Measurements on Pt (Fm-3m) find a bulk modulus of 278 GPa (compressibility). PBEsol gives Pt (space group Fm-3m) an incompressibility of 291 GPa.

PBEsol gives GaBP2 (space group P3m1) (remark: without LO-TO splitting) an ω_max(Γ) of 707 cm⁻¹.

r2SCAN predicts that PtNiGe2 (space group Pmn21) has an average DOS within approximately ±0.2 eV of the Fermi level of 0.291 states/eV per atom.

PBE predicts that Re2S3Se (space group P3m1) has an average DOS within approximately ±0.2 eV of the Fermi level of 0.772 states/eV per atom.

r2SCAN predicts that WHfN2 (space group P-3m1) has a heat of formation of -0.90 eV atom⁻¹.

PBEsol gives Zn4CdMgS6 (space group R3m) a computed band gap of 1.75 eV.

In experiments on unstrained BN (F-43m), the volume is 5.91 Å³/atom (diffraction). GFN1-xTB (tight binding) gives BN (space group F-43m) (+3% uniaxial strain along [111]) a mean atomic volume of 6.0 Å³ per atom.

r2SCAN predicts that InGa2AlSb4 (space group R3m) (-1.5% uniaxial strain along [0001]) has a mean atomic volume of 30.3 Å³ per atom.

PBEsol gives ferroelectric TaLiO3 (+2.4% biaxial (11-20) strain at constant perpendicular cell length) a mean nearest-neighbor separation of 1.945 Å and a maximum distance from O to its first-shell neighbors of 2.303 Å.

Experimentally, InP (F-43m) has a band gap of 1.35 eV (sphalerite, at Γ). HSE06 predicts that zinc-blende InP (space group F-43m) has a computed lowest direct band-gap energy E_dir of 1.034 eV.

MACE-MPA-0 (machine-learned potential) gives Ta3WO8 (space group Cmmm) (remark: doubtful: it relaxed to a cell whose proportions differ from the given one's by over 8%) a mean atomic volume of 12.2 Å³ per atom.

HSE06@PBE gives an isolated sheet of InS (biaxial strain ε_∥ = +1.5%) a computed band gap of 2.48 eV.

PBE predicts that Ta2Nb2CN3 (space group P4/mmm) has a heat of formation of -0.87 eV atom⁻¹.

PET-MAD-S 1.6 (machine-learned potential) predicts that Hg3SSeTe (space group P3m1) has a lowest Γ-point phonon frequency excluding acoustic modes (imaginary reported as negative) of 17.52 cm⁻¹.

PBE+D3(BJ) predicts that MoWS2Te2 (space group P-6m2) (+4.5% isotropic strain within the (0001) plane) has a lattice strain perpendicular to the (0001) planes of -1.878 %.

PBE gives SnPb4SeTe4 (space group Imm2) (remark: doubtful) an electron effective mass m* of 0.14 m₀.

PET-OMat-S (machine-learned potential) gives LuRe6Sn6 (space group P6/mmm) a mean atomic volume of 19.1 Å³ per atom.

PBE gives In2GeSiO7 (space group Cm) (remark: doubtful: it includes the strain energy of another functional's geometry) a heat of formation of -1.82 eV atom⁻¹.

HSE06@PBE predicts that SnGe3Se4 (space group Pm) has a computed lowest direct band-gap energy E_dir of 1.354 eV.

WC gives Ni6FeMn (space group P4/mmm) (+1.6% isotropic strain within the (001) plane) an average DOS within approximately ±0.2 eV of the Fermi level of 0.735 states/eV per atom, an electron spin polarization in an energy window around E_F of -40.65 % and a largest single-site spin moment (m_max) of 3.297 μB.

PBEsol predicts that NbLuO4 (space group P-4m2) (using the ScNbO4 cell parameters) (remark: doubtful) has a directionally averaged hole effective mass (harmonic mean) of 1.528 m₀.

PBE predicts that NbSiC2 (space group P6_3mc) has a mean atomic volume of 12.4 Å³ per atom.

MACE-MPA-0 (machine-learned potential) predicts that Sn3Sr2Ba2Si5 (space group Cm) (-2% isotropic strain within the (001) plane) has a strain-induced change in total energy of 8.808 meV atom⁻¹ and an average of the two in-plane principal stresses (tension taken as positive) of -2.606 GPa.

When unstrained Ga (Cmce) is measured, the highest zone-centre phonon is 246 cm⁻¹ (Raman scattering). PBEsol gives Ga (space group Cmce) (-1% biaxial strain in the (100) plane) (remark: doubtful: the k-mesh, or the interpolation on it, may be too coarse; without LO-TO splitting) an ω_max(Γ) of 242 cm⁻¹.

PBE gives Zn2CdMgS4 (space group P3m1) a second-order elastic constant C13 of 39.01 GPa, a second-order elastic constant C33 of 111.6 GPa and a second-order elastic constant C44 of 20.22 GPa.

PBEsol gives AlGaNAs (space group P3m1) (+1.5% [1-100] uniaxial strain) an average strain perpendicular to the loading direction of -0.452 %.

PBE+D3(BJ) predicts that Sn2S3Se (space group P3m1) (+2% isotropic strain within the (0001) plane) has a computed lowest direct band-gap energy E_dir of 0.939 eV.

PBEsol predicts that PdFe3Li3O8 (space group R-3m) has a mean atomic volume of 9.8 Å³ per atom.

PBE predicts that AlScN2 (space group C2/m) has a mean atomic volume of 10.1 Å³ per atom.

PBE predicts that Co2BeSi (space group Fm-3m) has a computed band gap of 0.00 eV.

MACE-MPA-0 (machine-learned potential) predicts that Zr2SrBaO6 (space group Pmm2) has a lowest Γ-point phonon frequency excluding acoustic modes (imaginary reported as negative) of 54.75 cm⁻¹.

LDA predicts that wurtzite GaSb (space group P63mc) has a mean atomic volume of 27.8 Å³ per atom.